Simulation summary

[r2SCAN+rVV10] RbBaInThTe5 (space group Cmc2_1): calculated Eg^dir = 1.10 eV
[HSE06] Cu4SiP8 (space group I41/a): calculated Eg^dir = 2.10 eV, crystal density = 4.12 g/cm^3, energy above the lowest-energy combination of other phases = 0 meV atom⁻¹
[HSEsol] NaSrBi (space group P-62m): calculated Eg^dir = 0.79 eV, crystal density = 5.43 g/cm^3, energy above the lowest-energy combination of other phases = -70 meV atom⁻¹
[HSE06] LiGeCl3 (space group P2_13): calculated Eg^dir = 4.51 eV
[HSE06] CuMg2BSe4 (space group Pc): calculated Eg^dir = 2.81 eV
[HSE06] CsNaSe (space group P6_3/mmc): calculated Eg^dir = 2.86 eV
[r²SCAN] ThNbN3 (space group R3c): calculated Eg^dir = 2.15 eV
[HSE06] OsSbAs (space group Pmn2_1): calculated Eg^dir = 1.53 eV
[HSE06] K2LiBO3 (space group C2): calculated Eg^dir = 5.55 eV
[HSE06] TlCdO2Cl (space group P2_1/m): calculated Eg^dir = 1.97 eV, crystal density = 6.13 g/cm^3, energy above the lowest-energy combination of other phases = 123 meV atom⁻¹
[r²SCAN] Cu3HgF8 (space group C2/m): calculated Eg^dir = 0.85 eV
[r2SCANh] Ca2YNbO6 (space group P2_1): calculated Eg^dir = 5.27 eV, crystal density = 4.59 g/cm^3, energy above the lowest-energy combination of other phases = 15 meV atom⁻¹
[r2SCAN+U] lithium manganese phosphate (space group I-4): calculated Eg^dir = 4.40 eV
[HSE06] cesium zirconium chloride (space group Fm-3m): calculated Eg^dir = 5.02 eV [measured: Cs2ZrCl6 (Fm-3m): optical gap 4.77 eV (nanostructure, UV-visible absorption onset)]
[HSE06] RbBaLaWO6 (space group F-43m): calculated Eg^dir = 3.97 eV
[HSE06] β-NaFeO2-type cadmium germanium nitride: calculated Eg^dir = 2.31 eV
[HSE06] aluminum oxyhydroxide (space group Fdd2): calculated Eg^dir = 7.93 eV, crystal density = 3.59 g/cm^3, energy above the lowest-energy combination of other phases = 51 meV atom⁻¹ [measured: AlO(OH) (diaspore, Pnma): density 3.38 g/cm³ (298 K)]
[HSE06] Sr2LuTa3O11 (space group R-3c): calculated Eg^dir = 5.66 eV, calculated Eg (with SOC) = 5.46 eV, crystal density = 8.28 g/cm^3, energy above the lowest-energy combination of other phases = 34 meV atom⁻¹
[HSE06] AcIBr2 (space group P2_1/m): calculated Eg^dir = 4.35 eV
[r2SCAN+rVV10] CsKV2Cl6 (space group P6_3/mmc): calculated Eg^dir = 2.41 eV
[PBE] AlF3 (space group Fd-3m): calculated Eg^dir = 8.15 eV [measured: AlF3 (R-3c): band gap 11.0 eV (approximate value)]
[HSE06] Hf2NbO5N (space group Cc): calculated Eg^dir = 4.20 eV, crystal density = 8.87 g/cm^3
[HSEsol] rock-salt silver iodide: calculated Eg^dir = 3.48 eV, crystal density = 7.10 g/cm^3, energy above the lowest-energy combination of other phases = 62 meV atom⁻¹ [measured: AgI (phase not stated): density 5.68 g/cm³ (298 K); AgI (wurtzite, P63mc): band gap 2.8 eV (300 K)]
[r2SCANh] KLaF4 (space group P4/mmm): calculated Eg^dir = 8.80 eV, crystal density = 4.12 g/cm^3, energy above the lowest-energy combination of other phases = 19 meV atom⁻¹